DFT results

crystal, symmetry, case, theory, remark, result, observed
Mg3HgSe4, #215, -, DFT-r2SCAN, -, density 4.534 g/cm³; mean distance to the nearest neighbour 2.585 Å; lattice constant a 5.999 Å; mean distance from the Se site to its 4 nearest neighbours 2.598 Å, -
Ca3Ta2O8, #12, with the lattice vectors of Ca3V2O8, DFT-r2SCAN, -, lowest optical phonon at the zone centre (negative if imaginary) -108.6 cm⁻¹; mean electronic relative permittivity 3.594; long-wavelength refractive index (mean over directions) 1.896, -
alpha-ZrSi, Pnma, -, OFR2, -, formation energy -0.94 eV per atom, "formation enthalpy = -37 kcal/mol, or -0.802 eV/atom (FeB type, 298 K)"
CsNa2BiF6, R3, -, r2SCAN+rVV10, -, volume 16.7 Å³ per atom, -
SrCaO2, #123, -, AM05, -, volume 15.4 Å³ per atom, -
rhenium triboride, #166, -, RPA@r2SCAN, -, formation energy -0.07 eV per atom, -
HgGeF6, #148, -, DFT-HSE06, -, volume 14.7 Å³ per atom, -
NbVN2, Imm2, "+2.4% uniaxial strain along [001], other dimensions held", DFT-PBEsol, doubtful, resistivity at 300 K 31.2 μΩ cm, -
tetrafluorogermane, #217, -, r2SCAN+rVV10+SOC, -, volume 14.6 Å³ per atom, volume = 16.50 Å³/atom (diffraction)
CoNi3, #139, -, GAM, -, volume 11.0 Å³ per atom, -
YO2, #38, -, r2SCAN0, -, calculated band gap 5.54 eV, -
Ag2SiS3, Cc, -2% uniaxial strain along [010], AM05, -, calculated smallest direct gap 1.444 eV, -
Al2BP3, #44, (001) plane strained biaxially by +2.25%, DFT-HSE06, -, calculated smallest direct gap 1.969 eV, -
Ti3RePd2, #123, -, PET-OMat-S (machine-learned potential), -, formation energy -0.53 eV per atom, -
BaAg2SiS4, #23, with the lattice vectors of BaAg2SiSe4, PBE0, -, calculated band gap 2.62 eV, "unstrained BaAg2SiS4 (I-42m): band gap = 2.2 eV (powder, diffuse reflectance)"
LaPdAsF, P4/nmm, -, PET-MAD-S 1.6 (machine-learned potential), doubtful: it relaxed to a cell whose proportions differ from the given one's by over 8%, volume 18.1 Å³ per atom, -
BiAsSe, #12, at 1.5 gigapascals, DFT (LDA), without LO-TO splitting, highest zone-center phonon frequency 207 cm⁻¹, -
Na2PH, #107, -, DFT-r2SCAN, -, formation energy -0.45 eV per atom, -
LaAuInGe2, #119, -, DFT-PBEsol, -, density of states within about 0.2 eV of the Fermi level 0.348 states/eV per atom; shear modulus (Hill average) 17.15 GPa; Young's modulus (Hill average) 48.18 GPa; elastic constant C11 126.1 GPa; elastic constant C12 61.48 GPa; elastic constant C13 65.09 GPa, -
ZrTiGe, #129, -, PBEsol+DMFT, -, calculated band gap 0.00 eV, -
Na2Pd3Se4, Fmmm, -, HISS, -, calculated band gap 1.33 eV, -
LaCuS2, #113, -, PET-OMAD-S (machine-learned potential), -, formation energy -1.32 eV per atom, -
NbV3Au4, #139, -, PET-OMat-S (machine-learned potential), -, volume 16.2 Å³ per atom, -
InAlN2, #166, (11-20) plane strained biaxially by +1.6%, DFT-r2SCAN, -, "energy relative to the unstrained cell 7.656 meV/atom; mean in-plane stress, positive in tension 7.423 GPa", -